We ran GGA-PBEsol on hexagonal MoP in P6_3/mmc, No. 194 (+2% biaxial strain in the (0001) plane) and found that its volume per atom is 15 Å³ per atom. As measured, unstrained MoP (P-6m2) has a volume of 14.35 Å³/atom (diffraction). When hexagonal MnGa2Al6 in P-62m, No. 189 (-1% uniaxial strain along [0001]) is calculated with MACE-MPA-0 (machine-learned potential), the volume per atom is 15 Å³ per atom. When Ti5VSn2O2 in Amm2 (at 6 GPa) is calculated with r²SCAN, the volume per atom is 14 Å³ per atom. When WGaBr6 in F-43m is calculated with PBEsol+SOC, the volume per atom is 31 Å³ per atom. When rhombohedral SnS2 in R-3m, No. 166 (+2.4% uniaxial strain along [1-100]) is calculated with r²SCAN+D3(BJ), the volume per atom is 23 Å³ per atom. When cubic W4Ta3Mo9 in Pm-3m, No. 221 (+0.8% biaxial strain in the (110) plane) is calculated with EAM (force field), the volume per atom is 16 Å³ per atom. When orthorhombic AuCuS in Cmcm, No. 63 is calculated with GGA-PBEsol, the volume per atom is 18 Å³ per atom. When cubic NiPt3Si8 in Pm-3m, No. 221 is calculated with PET-OMAD-S (machine-learned potential), the volume per atom is 15 Å³ per atom. We ran SevenNet-0 (machine-learned potential) on tetragonal Ag2FeCuP2O8 in P-4, No. 81 (remark: doubtful: it relaxed to a cell whose proportions differ from the given one's by over 8%) and found that its volume per atom is 14 Å³ per atom. When rhombohedral InGa2BAs4 in R3m, No. 160 is calculated with GFN1-xTB (tight binding), the volume per atom is 22 Å³ per atom. When tetragonal Sc4Fe in I4/m, No. 87 is calculated with GGA-PBEsol, the volume per atom is 20 Å³ per atom. When tetragonal Sc4ZrAg in P4/mmm, No. 123 is calculated with PET-OMat-S (machine-learned potential), the volume per atom is 23 Å³ per atom.